Calculated properties

HSE06@PBE gives TaNbO₅ [#11] (-3.6% uniaxial strain along [010], other dimensions held) a theoretical direct gap Eg,dir of 4.862 eV. PBE+U predicts that Sr₂Co₂O₅ [#9] has a V/N of 13.7 Å³/atom. In the lab, Sr2Co2O5 (Ima2) shows a volume of 13.36 Å³/atom (diffraction). PBE gives NaLiSe [#216] a hole effective mass (harmonic mean over directions) of 0.710 m0. r2SCAN predicts that antiperovskite Mn₃GaC [#221] has a density of electronic states g(E) within roughly 0.2 eV on either side of the Fermi level of 0.577 states/eV per atom, a spin polarisation near the Fermi level of -20.39 % and a maximum site-projected spin moment of 2.970 Bohr magnetons. In experiments on Mn3GaC (Pm-3m), the ordered moment is 1.8 μB (cubic, for Mn, 4.2 K). PBE gives Mg₃Cu₅O₈ [#6] a net spin moment of 0.13 μB/atom. PBEsol predicts that Hf₂TiSiO₈ [#119] (-2.4% uniaxial strain along [110]) has a strain energy of 3.040 meV/atom and a uniaxial tensile stress (negative in compression) of -3.531 GPa. LDA gives NiBN₂ [#187] a density of electronic states g(E) within roughly 0.2 eV on either side of the Fermi level of 0.432 states/eV per atom. revPBE predicts that LaBiAl₂O₆ [#155] has a hole effective mass (harmonic mean over directions) of 1.765 m0. PBE predicts that MgZnSiGeO₆ [#146] (+3% biaxial strain in the (0001) plane, other dimensions held) has a me* of 0.29 m0. PBE predicts that ZrTa₂Nb₂N₅ [#139] (remark: doubtful) has a density of electronic states g(E) within roughly 0.2 eV on either side of the Fermi level of 0.407 states/eV per atom. PBE gives ScYSi₂O₇ [#5] (remark: without LO-TO splitting) a highest phonon wavenumber at q = 0 (without LO–TO splitting) of 1026 cm⁻¹. r2SCAN gives CSiO4 [P-3m1] a heat of formation of -1.52 eV atom⁻¹. PBE predicts that PtNi₃GeSi₃ [#6] (+1.6% biaxial strain in the (001) plane) has an a-axis length of 5.424 Å, a lattice constant b of 3.510 Å, a cell length c of 5.734 Å, a ρ_calc of 8.031 g/cc, a mean nearest-neighbour (NN) spacing of 2.350 Å and a shortest Si–neighbor distance in the first coordination shell of 2.340 Å. rVV10 predicts that 1T-PtS₂ has a heat of formation of -0.47 eV atom⁻¹. When it is measured, the formation enthalpy is -26 kcal/mol, or -0.376 eV/atom (298 K). PET-OMat-S+D3(BJ) (machine-learned potential) gives BaSrTi₂O₆ [#25] (-1% biaxial strain in the (100) plane) (remark: doubtful: the cell's symmetry or starting geometry may have kept it from a lower structure) a strain energy of 0.548 meV/atom and an average in-plane stress (σxx + σyy)/2 (tensile > 0) of -1.445 GPa. PBE gives Al₃B₂P₂As₃ [#160] (-3% biaxial strain in the (11-20) plane) a cell length c of 45.17 Å, a ρ_calc of 3.611 g/cc, a mean nearest-neighbour (NN) spacing of 2.156 Å, a shortest As–neighbor distance in the first coordination shell of 2.054 Å, a maximum distance from As to its first-shell neighbors of 2.422 Å and a (11-20) out-of-plane strain of 1.930 %. PBEsol predicts that TaNiSi₂ [#31] (remark: doubtful: it includes the strain energy of another functional's geometry) has a heat of formation of -0.39 eV atom⁻¹. PET-OMAD-S+D3(BJ) (machine-learned potential) gives ordered AlSb₀.₂₅As₀.₇₅ [#215] a V/N of 23.7 Å³/atom. r²SCAN0 predicts that ScInSi₂O₇ [#5] has a theoretical direct gap Eg,dir of 6.612 eV. GW (G0W0 from PBE) predicts that SiO₂ [#141] has a theoretical direct gap Eg,dir of 9.383 eV. In experiments on SiO2 (P42/mnm), the optical gap is 8.75 eV (single crystal, 290 K, optical absorption threshold). PBE predicts that ScSn₃As₄ [#221] has a V/N of 23.7 Å³/atom. CHGNet 0.3.0+D3(BJ) (machine-learned potential) gives CdI2-type MgI₂ (+2% biaxial strain in the (0001) plane) a V/N of 33.9 Å³/atom. Measurements on unstrained MgI2 (P-3m1) find a volume of 34.18 Å³/atom (150 K, diffraction). rSCAN gives a two-dimensional crystal of AlIn₄GaTe₃Se₃ (-0.75% biaxial strain in its plane) (remark: doubtful) an ionisation energy of 5.79 eV. PBE+U predicts that Mn₃PF₁₂ [#229] has a maximum site-projected spin moment of 4.460 Bohr magnetons.